Q: What does isotropic Eliashberg theory in PBEsol give for rock-salt CdTe in Fm-3m?
A: The superconducting temperature by isotropic Eliashberg theory is 4.9 K.

As measured, Co2MnSn (Fm-3m) has a saturation moment per atom of 1.27 μB (saturation magnetisation).
Task: estimate the PBE result for Co2MnSn in Fm-3m.
Answer: magnetic moment 1.3 μB per atom

Task: estimate the r2SCAN result for Bi1 I1 Y2 in P4/mmm, no. 123.
Answer: density 6.97 g/cm³, energy above competing phases 250 meV/atom, cohesive energy 3.83 eV/atom and states at Fermi level 0.58 per eV per atom

Q: What does r2SCAN give for Au1 Ga1 P4 in C222₁, no. 20?
A: The formation energy is -0.2 eV per atom.

Task: estimate the r2SCAN result for I1 In1 Pb1 Se1 in P6₃mc, no. 186.
Answer: formation energy -0.6 eV per atom

Q: What does r2SCAN give for Li1 Mn1 P1 in P4/nmm, no. 129?
A: The formation energy is -0.8 eV per atom.

Task: estimate the r2SCAN result for olivine-type MgAl₂S₄.
Answer: magnetic moment 0.0 μB per atom

Q: What does Boltzmann transport with scattering in proportion to the density of states (r2SCAN's bands fitted to HSE06's, with spin-orbit coupling) give for B1 KH (temperature: 600, bands: hse06, doping: 20)?
A: The Seebeck coefficient with 10²⁰ electrons per cm³ at 600 K, with scattering in proportion to the density of states is -192 μV/K and the Seebeck coefficient with 10²⁰ holes per cm³ at 600 K, with scattering in proportion to the density of states is 425 μV/K.

Q: What does r2SCAN, at 0 K, by one route give for Be1 Bi1 F1 O2 in P4mm, no. 99?
A: The spontaneous polarisation is 165.3 μC/cm².

Task: estimate the r2SCAN+rVV10 result for P2 Rb1 S6 Sb1 in P2₁, no. 4 (remark: without LO-TO splitting).
Answer: highest zone-center phonon 667 cm⁻¹

Q: What does HSE06 give for B1 F6 Hg1 Li1 in P1, no. 1?
A: The calculated band gap is 6.4 eV.

Q: What does DD-RSH-CAM with spin-orbit coupling give for NaAcPo2 in R-3m?
A: The calculated band gap is 1.6 eV.

Q: What does a learned potential, at 300 K with vibrations, on a structure that the potential relaxed and DFT didn't give for C2 Lu1 Nb1 in R3̄m, no. 166?
A: The volume at 300 K with vibrations by a learned potential is 12.57 Å³ per atom.

Task: estimate the a learned potential, at 300 K with vibrations, on a structure that the potential relaxed and DFT didn't result for Hg3 Ir1 Tm4 in Im3̄m, no. 229.
Answer: volume at 300 K with vibrations by a learned potential 22.55 Å³ per atom

Task: estimate the r2SCAN result for Na5 P3 Si1 in C2/m, no. 12.
Answer: volume 23 Å³ per atom

Q: What does r2SCAN give for KAg2SbS4 in I-42m?
A: The density is 4.13 g/cm³, the energy above competing phases is -1 meV/atom and the cohesive energy is 3.11 eV/atom.

Task: estimate the r2SCAN result for Al1 C4 N8 Nb1 in P2/c, no. 13.
Answer: electronic permittivity 4.62

Q: What does PBEsol with the coupling to phonons give for Ra2AuTl in Amm2?
A: The Sommerfeld coefficient γ is 7.89 mJ/(mol K²).

Task: estimate the PBEsol result for N2 Zr3 in Immm, no. 71.
Answer: formation energy -1.6 eV per atom

Task: estimate the r2SCAN result for Li2Al3 in I41/amd.
Answer: formation energy -0.1 eV per atom

Q: What does r2SCAN with the coupling to phonons give for Se2 Tl3 in R3̄m, no. 166?
A: The Sommerfeld coefficient γ in r2SCAN is 7.90 mJ/(mol K²).

Q: What does r2SCAN give for K1 Ni1 P2 Rb1 in Cmcm, no. 63?
A: The density is 3.23 g/cm³, the energy above competing phases is -12 meV/atom and the cohesive energy is 3.19 eV/atom.

Q: What does r2SCAN+rVV10 give for As2 Cl8 O3 Te2 in P4̄3m, no. 215?
A: The formation energy is -0.9 eV per atom.

Task: estimate the r2SCAN result for Cu1 La1 Si1 in P6₃/mmc, no. 194.
Answer: plasma energy in r2SCAN 2.37 eV, resistivity at 300 K of a square wire 8 nm wide in r2SCAN 67.4 μΩ cm, phonon-limited resistivity at 77 K by Ziman's formula in r2SCAN 7.75 μΩ cm, rise of the phonon-limited resistivity with temperature at 300 K in r2SCAN 0.36 % per K, Drude lifetime of the electrons at 300 K in r2SCAN 17.9 fs and ratio of the highest to the lowest resistivity by direction in r2SCAN 3.79